Computed values

Compound & Space group & System & Method & Theoretical smallest direct gap [eV] & experiment \\
\hline
Hf$_{2}$O$_{8}$SiTi & I$\bar{4}$m2, tetragonal & - & r²SCAN & 4.240 & - \\
At$_{6}$Br$_{3}$LaSc$_{2}$ & Cm, monoclinic & - & r²SCAN+D3(BJ) & 1.246 & - \\
barium yttrium oxide (Ba$_{3}$Y$_{4}$O$_{9}$) & R$\bar{3}$, rhombohedral & constrained to the Ba$_{3}$In$_{4}$O$_{9}$ lattice & LDA & 3.798 & unstrained Ba3Y4O9 (R3): band gap = 5.59 eV (powder, diffuse reflectance) \\
Ag$_{2}$CsKS$_{4}$Zr & P2, monoclinic & (010) in-plane biaxial strain of -1.2% & HSE & 3.483 & - \\